DFT results

MgAl3 [I4/mmm] (on the lattice of VAl3) was studied in HSE, where its calculated band gap equals 0.00 eV. Within r²SCAN, sodium disulfide [Cmce, No. 64] (remark: doubtful: it relaxed to a cell whose proportions differ from the given one's by over 8%) is found to have a hole mass (harmonic mean over directions) of 1.732 m_e. Ni2Si [Pnma] was studied in r²SCAN, where its lattice constant a equals 4.942 Å, its lattice constant b equals 3.694 Å, its lattice constant c equals 7.005 Å, its density equals 7.555 g/cm³, its mean distance to the nearest neighbour equals 2.299 Å and its shortest distance from Si to its first shell of neighbours equals 2.289 Å. Experimentally, Ni2Si (Pnma) has a = 4.99, b = 3.72, c = 7.03 Å (diffraction, on the paper's own axes) and a density of 7.23 g/cm³ (orthorhombic). Hg$_3$Bi$_2$S$_2$Cl$_8$ [C2/m, No. 12] was studied in rev-vdW-DF2, where its volume equals 26.8 Å³ per atom. In experiments on it, the volume is 26.40 Å³/atom (293 K, diffraction). Within rev-vdW-DF2, WNb3S7Te [Pm] (at 4.5 GPa) is found to have a density of states within about 0.4 eV of the Fermi level of 0.642 states/eV per atom. ordered BaMg$_2$Zn$_{0.5}$Cd$_{0.5}$Au [P4mm, No. 99] was studied in AM05, where its calculated band gap equals 0.00 eV. Ni$_6$Cu$_2$Sn$_4$BiSb [P1, No. 1] (using the Ni$_6$Au$_2$Sn$_4$BiSb cell parameters) was studied in r²SCAN, where its mean distance to the nearest neighbour equals 2.562 Å and its mean distance from the Cu site to its first shell of neighbours equals 2.763 Å. Within optB86b-vdW, PbTiAs$_2$O$_8$ [P-3, No. 147] is found to have a hole mass (harmonic mean over directions) of 2.735 m_e. Within GGA-PBEsol, LiLa2RuO6 [P21/c] (-1% uniaxial strain along [100]) is found to have a volume of 12.0 Å³ per atom. As measured, unstrained LiLa2RuO6 (P21/c) has a volume of 12.20 Å³/atom (diffraction). Within r²SCAN, VCoCd$_2$ [P4/mmm, No. 123] is found to have a volume of 16.8 Å³ per atom. Sr$_2$UCdO$_6$ [Fm-3m, No. 225] was studied in GGA-PBEsol, where its energy of formation equals -2.68 eV per atom. Within LDA, Ni$_5$CuAl$_4$ [P4/mmm, No. 123] is found to have a calculated band gap of 0.00 eV.